DFT results

According to DFT (PBEsol), cubic Al4AsP3 [P-43m] (remark: doubtful) has a static permittivity of 10.8. At the r2SCAN meta-GGA level, orthorhombic W2CoB2 [Immm] shows a volume of 10.2 Å³ per atom. Experimentally, W2CoB2 (Immm) has a volume of 10.26 Å³/atom (diffraction). According to DFT (PBEsol), Hg2S [Pn-3m] has a lowest optical phonon at the zone centre (negative if imaginary) of -248.9 cm⁻¹. According to PET-OMat-S (machine-learned potential), bct Sn [I4/mmm] has an elastic constant C11 of 52.20 GPa, an elastic constant C12 of 57.70 GPa, an elastic constant C13 of 34.93 GPa, an elastic constant C33 of 57.16 GPa and an elastic constant C44 of 6.18 GPa.